LiPd2Sb (Fm-3m), on the lattice of YPd2Sb / r2SCAN meta-GGA / density of states within about 0.2 eV of the Fermi energy 0.478 states/eV per atom / average vF 6.927 10⁵ m/s
anatase TiO2 (I41/amd), +3.38% shear strain between [001] and [100] / mBEEF / harmonic mean of the directional hole effective masses 1.543 m₀ / strain-induced change in total energy 1.997 meV per atom / τ_shear 1.868 GPa [experiment: unstrained TiO2 (anatase, I41/amd): hole mass = 0.8 m_e (298 K)]
strontium cobalt gallium oxide (Sr2CoGa2O6) (C2/m) / r2SCAN meta-GGA / crystallographic density Dx 5.119 g/cm³ / mean NN distance 1.931 Å / lattice constant a 9.518 Å / lattice parameter b 5.822 Å / c lattice constant 6.059 Å / interaxial angle β in the conventional cell 114.9 degrees
B3Ca5FO9 (Cm) / r2SCAN meta-GGA (remark: doubtful) / harmonic mean of the directional hole effective masses 3.081 m₀
Pd8Ga6SnGe (R3) / r2SCAN meta-GGA / density of states within about 0.4 eV of the Fermi energy 0.204 states/eV per atom
Cs3FH2 (P-3m1) / r2SCAN meta-GGA / formation energy per atom -1.1 eV per atom
Al2O5Si (Cmcm) / HISS / computed band-gap energy 9.1 eV [experiment: Al2O5Si (Pnma): band gap = 9.1 eV (single crystal, XPS valence edge plus core-level electron energy loss onset)]
C22H18N4O6S2 (P21/c), uniaxial strain ε = +1.5% along [100] / rMGGAC / computed direct band gap 1.801 eV